| Crystal | Space group | System | measured | Method | Remark | Heat of formation [eV per atom] |
|---|---|---|---|---|---|---|
| LiZnPSe4 | I-4 | - | - | optB86b-vdW | doubtful: it includes the strain energy of another functional's geometry | -0.48 |
| In4AlGaP3As3 | Cm | - | - | PET-OMat-S+D3(BJ) (machine-learned potential) | - | -0.23 |
| ScAlN2 | P4/mmm | - | - | PBE | doubtful: it includes the strain energy of another functional's geometry | -1.45 |
| Ta2MoWO11 | R3m | - | - | PBE+D3(BJ) | - | -2.42 |
| InGaSe2 | P6_3mc | - | - | optB88-vdW | doubtful: it includes the strain energy of another functional's geometry | -0.51 |
| YScAl2Ga2N6 | Pmm2 | - | - | RPBE | doubtful: it includes the strain energy of another functional's geometry | -0.88 |
| CdHgSTe | P3m1 | - | - | PBEsol | - | -0.26 |
| HfTi3O8 | Pm | - | - | PBEsol | - | -3.11 |
| ZrSiO4 | F-43m | - | ZrSiO4 (phase not stated): formation enthalpy = -2036 kJ/mol (298 K) | PBE | doubtful: it includes the strain energy of another functional's geometry | -2.98 |
| TiS2 | P-3m1 | sheet, 1 layer | - | LDA | doubtful: it includes the strain energy of another functional's geometry | -1.39 |
| Fe2P-type Pt2Ge | P-62m | - | - | MACE-MPA-0 (machine-learned potential) | - | -0.35 |
| rhombohedral LaOF | - | - | formation enthalpy = -1211 kJ/mol (powder, 298 K, oxide melt drop solution calorimetry) | PBEsol+D3(BJ) | - | -4.00 |
| YCd4SbSO3 | P4mm | - | - | PBE | - | -1.01 |
| Ti4C3N | R-3m | - | - | BLYP | doubtful: it includes the strain energy of another functional's geometry | -1.23 |
| TiWC | P3m1 | - | - | PET-OMAD-S (machine-learned potential) | - | -0.54 |
| Hf3As2 | C2/m | - | - | PBEsol | - | -0.89 |